DFT results

Task: estimate the PBEsol result for NiSi2 (Fm-3m) (-1.5% biaxial strain in the (001) plane).
Answer: average volume per atom 13 A^3/atom
Experimentally, unstrained NiSi2 (Fm-3m) has a volume of 13.17 Å³/atom (diffraction).

Q: What does LDA give for intermetallic AgPd<sub>2</sub>Zn (Fm-3m, No. 225)?
A: The average volume per atom is 14 A^3/atom.

Task: estimate the rev-vdW-DF2 result for ScCu<sub>3</sub>P<sub>2</sub> (scandium copper phosphide) (P-3m1, No. 164).
Answer: average volume per atom 14 A^3/atom

Q: What does PET-OMat-S (machine-learned potential) give for ZnMn<sub>2</sub>TiO<sub>6</sub> (zinc manganese titanium oxide) (R3, No. 146)?
A: The average volume per atom is 11 A^3/atom.

Task: estimate the PBEsol result for HgS (mercury sulfide) (Pm-3m, No. 221).
Answer: average volume per atom 19 A^3/atom
As measured, HgS (F-43m) has a volume of 25.05 Å³/atom (diffraction).

Task: estimate the PET-OMAD-S (machine-learned potential) result for In<sub>2</sub>B<sub>4</sub>P<sub>3</sub>Sb<sub>3</sub> (P3m1, No. 156).
Answer: average volume per atom 18 A^3/atom

Q: What does PET-OMat-S (machine-learned potential) give for intermetallic Sc<sub>5</sub>FeAg<sub>4</sub> (P4/mmm, No. 123)?
A: The average volume per atom is 19 A^3/atom.

Task: estimate the rev-vdW-DF2 result for TaTe<sub>2</sub> (tantalum telluride) (P-6m2, No. 187).
Answer: average volume per atom 27 A^3/atom
When TaTe2 (C2/m) is measured, the volume is 26.32 Å³/atom (diffraction).